Computed values

Ca$_{2}$In$_{2}$Bi$_{3}$ in C2/m, monoclinic; EV93; average DOS within approximately ±0.2 eV of the Fermi level 0.237 states/eV per atom
LiSnBr$_{3}$ in Cmc2$_{1}$, orthorhombic; HSE06; calculated lowest direct band-gap energy E$_{dir}$ 3.661 eV
Sc$_{3}$GaO$_{6}$ in R-3, rhombohedral, Zn substituting for Ga (site 1 of 2), 1 in every 4 substituted; r2SCAN; calculated largest energy gap near the Fermi level 4.452 eV; calculated energy gap between occupied and unoccupied states 0.000 eV
Y2PtAl in P4/mmm; r2SCAN; lattice constant a 3.578 Å; unit cell dimension c 6.963 Å
Al$_{5}$PAsSb$_{3}$(11-20) slab in R3m, rhombohedral, 8.4 Å thick; HSE06; valence band maximum below the vacuum level 5.5 eV
RhZnSb in F-43m, cubic; PBEsol (remark: without LO-TO splitting); highest phonon wavenumber at q = 0 (without LO–TO splitting) 193 cm-1
ScAuAg(100) slab in P4/nmm, tetragonal, 7.0 Å thick; mTASK; vacuum work function 2.9 eV
6H-BaRuO$_{3}$, Cu substituting for Ru (site 2 of 2), 1 in every 6 substituted; r2SCAN (remark: doubtful); net μ$_{spin}$ per cell 0.839 μ_B; largest local spin magnetic moment μ$_{spin}$ 1.547 μ_B
K2NaInBr4 in P2/m, neutral K vacancy (site 2 of 2), 32-atom cell; r2SCAN; mean outward NN displacement Δr around the defect 0.151 Å; maximum change in position of a host atom 0.204 Å
Cd$_{2}$Zn$_{4}$S$_{3}$Se$_{3}$ in Pm, monoclinic, Cl substituting for Se (site 2 of 3), 1 in every 6 substituted; r²SCAN+D3(BJ); calculated largest energy gap near the Fermi level 0.982 eV; calculated energy gap between occupied and unoccupied states 0.000 eV
CoCu$_{2}$Al$_{4}$(100) slab in C2/m, monoclinic, 12.5 Å thick; HSE06; average DOS within approximately ±0.2 eV of the Fermi level 0.339 states/eV per atom
rhombohedral double perovskite Ba$_{2}$BiTaO$_{6}$; SCAN+rVV10; calculated largest energy gap near the Fermi level 2.795 eV; calculated energy gap between occupied and unoccupied states 2.795 eV [observed: Ba2BiTaO6 (R-3): band gap 3.2 eV (film, 40 nm, optical absorption)]
CdZn$_{2}$S$_{2}$Te(11-20) slab in P3m1, trigonal, 6.1 Å thick; HSE06; calculated energy gap 2.6 eV
Sc$_{4}$Mn$_{4}$SiGe$_{3}$ in Pm, monoclinic; HSE06 (remark: not the ground state); average DOS within approximately ±0.4 eV of the Fermi level 0.362 states/eV per atom; spin polarization near the Fermi level -63.35 %; largest local spin magnetic moment μ$_{spin}$ 4.195 μ_B; mixing energy relative to ScMnSi and ScMnGe in the Pnma structure -0.945 meV per atom
RhB in P63/mmc, (10-10) surface, 5.8 Å film; r2SCAN; vacuum work function 4.4 eV
CaLa$_{2}$As$_{2}$(100) slab in P4/mbm, tetragonal, 12.0 Å thick; PBEsol; calculated energy gap 0.0 eV
LiCa$_{4}$Sc$_{3}$ in Cmmm, orthorhombic; HSE06; bulk modulus B$_{0}$ 26 GPa
AgCuIn$_{4}$ in Cccm, orthorhombic, Pd substituting for Cu, 1 in every 6 substituted; r2SCAN; lattice constant a 5.500 Å; b lattice parameter 9.591 Å; unit cell dimension c 9.567 Å; average of the 10 shortest interatomic distances from the doping site 2.862 Å; relative change in mean atomic volume 0.343 %
Zr$_{5}$In in Cmmm, orthorhombic; HSE12s; average DOS within approximately ±0.2 eV of the Fermi level 1.002 states/eV per atom
Ga2PBi in I-42d, (110) surface, 4.2 Å film; r2SCAN; EA 3.6 eV
YbSi$_{3}$ in I4/mmm, tetragonal, neutral B in an interstitial position, 64-atom cell, Yb-rich growth conditions; LDA (remark: doubtful: it includes the strain energy of another functional's geometry); defect formation enthalpy ΔH$_{f}$ 1.6 eV
Ba$_{8}$IrO$_{2}$ in P-1, triclinic, neutral vacant Ba site (9-fold site), simulation box of 33 atoms; HSE06 (remark: doubtful: the average over energy may be far from the value at the Fermi level itself, and can even change the other way); average DOS within approximately ±0.4 eV of the Fermi level 0.691 states/eV per atom
KPtO$_{6}$I(11-20) slab in P312, trigonal, 10.4 Å thick; MS-PBEl (remark: doubtful: it includes the strain energy of another functional's geometry); specific surface energy 0.9 J/m2
CsRbBi$_{2}$S$_{4}$ in C2, monoclinic; r2SCAN (remark: doubtful); m$_{h}$* (harmonic average over directions) 5.439 m0